First-principles data

Compound	Space group	System	observed	Theory	Calculated Eg [eV]
Zn4SnSiO8	I-4, tetragonal	-1.5% biaxial strain in the (110) plane, other dimensions held	-	HSE06@PBE	3.72
AlSb (aluminum antimonide)	-	+1.6% uniaxial strain along [110]	unstrained AlSb (F-43m): band gap = 1.6 eV	PBE0	2.32
2H-LiNbS2	P63/mmc, hexagonal	-	-	DFT (PBEsol)	0.65
W3MoSe4Te4	Pmm2, orthorhombic	-1% uniaxial strain along [001]	-	hybrid DFT (HSE06)	1.16